{"compound": "c-TiS2", "system": "-2% biaxial strain in the (110) plane", "method": "GFN1-xTB (tight binding)", "volume [Å³ per atom]": 18.3, "observed": "unstrained TiS2 (C2/m): volume = 39.12 Å³/atom (diffraction)"}
{"compound": "Lu2 O2 Sb1", "space_group": "I4/mmm", "method": "PBEsol", "bulk modulus [GPa]": 84}
{"compound": "Bi1 O6 Sr1 Ta1", "space_group": "P312", "method": "PBEsol", "remark": "doubtful", "hole mass (harmonic mean over directions) [m_e]": 5.200}
{"compound": "Cs3 Na1 Te4", "space_group": "Immm", "system": "-1.6% uniaxial strain along [001]", "method": "r2SCAN", "volume [Å³ per atom]": 49.6}
{"compound": "C3H3BrN2O3", "space_group": "P2_1/m", "system": "+1% biaxial strain in the (001) plane", "method": "HSE06+D3", "calculated smallest direct gap [eV]": 4.341, "energy relative to the unstrained cell [meV/atom]": -0.149, "mean in-plane stress, positive in tension [GPa]": 0.150}
{"compound": "Ca3 N3 V1", "space_group": "Cmcm", "method": "HSE06", "calculated smallest direct gap [eV]": 1.914}
{"compound": "TlInF6", "space_group": "R-3", "method": "r2SCAN", "shear modulus (Hill average) [GPa]": 17.56, "Young's modulus (Hill average) [GPa]": 43.21, "elastic constant C11 [GPa]": 40.47, "elastic constant C12 [GPa]": 6.54, "elastic constant C13 [GPa]": 28.26}
{"compound": "Br1 Cl1 Ga2 Te2", "space_group": "Cm", "method": "r²SCAN+rVV10+SOC", "formation energy [eV per atom]": -0.77}
{"compound": "VRhPd6", "space_group": "P4/mmm", "method": "HSE12", "remark": "doubtful: the run may have ended in a false, metastable or unconverged electronic or spin state", "net magnetic moment [μB per atom]": 0.03}
{"compound": "Br6 Ca2 K1 Tl1", "space_group": "R3", "system": "on the lattice of KTlPb2Br6", "method": "AM05", "mean electron effective mass [electron masses]": 0.83}
{"compound": "Sc2PbSb", "space_group": "Cmcm", "method": "PBEsol", "volume [Å³ per atom]": 24.5}
{"compound": "TiSn2NbS8", "space_group": "P3m1", "method": "LDA", "formation energy [eV per atom]": -0.88}